When Cs2KMoF6 (Fm-3m) is calculated with DFT (LDA), the net spin moment is 0.30 μB per atom.

We ran DFT-r2SCAN on Mo$_{3}$Ti$_{3}$CN$_{5}$ (P3m1, No. 156) and found that its formation enthalpy is -1.02 eV per atom.

When AlAgSiTe$_{4}$ (I-4, No. 82) (under uniaxial strain of +2.4% in the [001] direction) is calculated with WC, the computed lowest direct band-gap energy E$_{dir}$ is 1.509 eV.

When CsPo (Pbam, No. 55) is calculated with DFT-r2SCAN, the volume is 48.5 A^3/atom.

When Zr$_{5}$SSe$_{4}$Te$_{5}$ (P3m1, No. 156) is calculated with rev-vdW-DF2, the computed electronic band gap is 0.00 eV.

We ran DFT-HSE06 on RbZnCdBO3Cl2 (R3) (at 0.5 GPa) and found that its volume is 23.5 A^3/atom.

When Na$_{3}$Ba$_{3}$Sb$_{2}$Bi (P-62m, No. 189) is calculated with DFT-PBEsol, the volume is 34.8 A^3/atom.

We ran DFT-r2SCAN on Y$_{2}$SiO$_{5}$ (Pnma, No. 62) and found that its formation enthalpy is -3.60 eV per atom. When Y2SiO5 (C2/c) is measured, the formation enthalpy is -2868 kJ/mol (high-temperature drop solution calorimetry).

We ran DFT-r2SCAN on NbPt2Al3 (P4/mmm) and found that its calculated density is 10.32 g/cm³, its ⟨d$_{NN}$⟩ is 2.692 Å, its a is 2.896 Å, its lattice parameter c is 10.82 Å and its average distance from the Pt site to its 8 nearest neighbors is 2.659 Å.

We ran DFT-PBEsol on TiZn$_{2}$Ag$_{4}$GeSe$_{8}$ (C2, No. 5) and found that its formation enthalpy is -0.40 eV per atom.

When BaC$_{2}$ (C2/m, No. 12) (lattice parameters set to CaC$_{2}$ values) is calculated with DFT-HSE06 (remark: doubtful), the m$_{e}$* is 0.39 m₀.

When SrCuS2 (Cmcm) is calculated with PBEsol+DMFT, the maximum long-time d-shell magnetic moment in the paramagnetic phase is 0.000 μB, the instantaneous d-shell moment (maximum over sites) is 0.480 μB and the quasiparticle mass enhancement is 1.011.

When Mg4La4CdAg3In4 (P-43m) is calculated with GAM, the formation enthalpy is -0.25 eV per atom.

We ran PET-MAD-S 1.6 (machine-learned potential) on Y$_{6}$As$_{2}$SbBi$_{3}$ (C2/m, No. 12) (-4.5% strain along the [100] axis, no transverse cell relaxation) and found that its strain-induced change in total energy is 28.47 meV per atom and its uniaxial normal stress (compression negative) is -7.690 GPa.

We ran SCAN+rVV10 on Hg2Zn5Te7 (I-4m2) and found that its computed lowest direct band-gap energy E$_{dir}$ is 0.533 eV.

When Sb$_{4}$Se$_{3}$ (R-3m, No. 166) is calculated with PET-OMAD-S (machine-learned potential), the formation enthalpy is -0.17 eV per atom.

When Al$_{13}$C$_{2}$ (R-3m, No. 166) is calculated with DFT-PBEsol, the C33 is 130.1 GPa, the C44 is 17.59 GPa, the ν$_{H}$ is 0.373, the v$_{L}$ (polycrystal) is 6.865 km s⁻¹, the transverse elastic wave velocity in the polycrystal is 3.086 km s⁻¹ and the elastic Debye temperature θ$_{D}$ is 378.5 K.

When C$_{5}$H$_{12}$N$_{2}$S (P2$_{1}$/c, No. 14) (under 1 GPa) is calculated with HSEsol, the computed lowest direct band-gap energy E$_{dir}$ is 5.124 eV and the hole effective mass (harmonic mean over directions) is 3.086 m₀.

When Pb$_{2}$FeMn (P4/mmm, No. 123) is calculated with DFT-PBEsol, the calculated density is 11.23 g/cm³, the ⟨d$_{NN}$⟩ is 2.942 Å, the a is 4.605 Å, the lattice parameter c is 3.663 Å and the average distance from the Pb site to its 8 nearest neighbors is 2.942 Å.

We ran HSEsol on CoTa (P4/nmm, No. 129) and found that its net spin moment is 0.73 μB per atom.

When CuTiB (P-3m1, No. 164) is calculated with DFT-r2SCAN, the volume is 11.6 A^3/atom.

When C$_{6}$H$_{8}$N$_{2}$O$_{2}$ (P2$_{1}$/c, No. 14) (under 6 GPa) is calculated with r2SCAN+D3(BJ), the distance from C to its farthest first-shell neighbor is 1.466 Å and the volumetric strain is -18.18 %.

When Zn$_{2}$CdMgO$_{4}$ (R3m, No. 160) ((11-20)-plane biaxial strain: +2%) is calculated with MACE-MPA-0 (machine-learned potential), the strain-induced change in total energy is 6.047 meV per atom and the mean in-plane stress σ$_{∥}$ (positive = tensile) is 3.610 GPa.

When CdBaPCl (R3m, No. 160) is calculated with TM, the volume is 28.5 A^3/atom.